Crystal & Symmetry & experimental value & Method & Volume per atom [Å^3/atom] \\
\hline
TiB & Pnma & volume 10.67 Å³/atom (diffraction) & PBEsol & 10.4 \\
Cd₂Zn₂Te₃S & Cm, monoclinic & - & Stillinger-Weber (force field) & 28.6 \\